## Cs1 Mn1 Se3 Y1 (Cmcm)
r²SCAN results
shear modulus μ: 16 GPa
E-modulus: 40 GPa

## Ca1 Cu3 Ge4 O12 (Im$\bar{3}$), transition: Curie
HSE06 fit to orders, Monte Carlo results
Curie temperature from HSE06 energy mapping: 5 K
observed: Curie temperature = 11.9 K (give or take 0.6, by Kouvel–Fisher analysis of magnetisation, on a polycrystal)

## PdF2-type MgF$_{2}$
diffusion Monte Carlo on cohesion (with LDA's fixed nodes) results
cohesive energy E$_{coh}$ from diffusion quantum Monte Carlo: 4.89 eV per atom
observed: MgF2 (P42/mnm): cohesive energy = 5.08 eV per atom

## Ba2Sr(PO4)2 (R-3m), (0001) surface
r²SCAN results
E$_{surf}$: 0.44 J m-2

## Cu1 Dy2 Rb1 Se4 (Cmcm)
r²SCAN results
incompressibility: 50 GPa

## Ca1 Mg1 Si1 (P4/nmm)
r²SCAN results
strain at ultimate tensile strength (UTS): 12 %
theoretical tensile strength along c: 6.03 GPa

## Cu2 Ge1 S2 Se2 Zn1 (Pmn2$_{1}$), (110) surface plane
r²SCAN results
E$_{surf}$: 0.30 J m-2

## GdMgPd (P-62m)
r²SCAN results
mean atomic volume: 22.0 Å^3/atom
observed: volume = 21.88 Å³/atom (diffraction)

## SrAlH5 (Pbcm)
r²SCAN results
shear modulus μ: 26 GPa
E-modulus: 65 GPa

## F2 Sr2 Te1 (I4/mmm)
r²SCAN results
incompressibility: 51 GPa

## As1 Co2 La1 N1 (Cmcm)
r²SCAN results
crystal density: 7.85 g/cm^3
energy relative to the most stable decomposition products: 19 meV/atom
energy of cohesion: 4.95 eV per atom
DOS(E$_{F}$): 0.53 per eV per atom

## Ag1 Hf5 Sn3 (P6$_{3}$/mcm)
GGA-PBEsol results
mean atomic volume: 20.5 Å^3/atom

## Er1 Fe17 Nd1 (R3m)
r²SCAN results
remark: 4f moments left out
max. atomic moment: 2.92 Bohr magnetons
μ$_{0M}$: 1.91 T
abs((N_↑ − N_↓)/(N_↑ + N_↓)) at E$_{F}$: 56 %
energy by which FM order is favored over the best competing order: 151 meV per magnetic atom

## antifluorite K$_{2}$Te, plane: (0 0 1), along: 1 0 0
r²SCAN results
(001)[100] ideal shear strength: 2.14 GPa
critical shear strain γ$_{c}$ at peak stress: 35 %

## Al2 Co3 Ge2 (Immm)
r²SCAN results
magnetization M: 0.18 μB per atom

## N2 Si1 Th2 (I4/mmm)
r²SCAN results
heat of formation: -1.30 eV per atom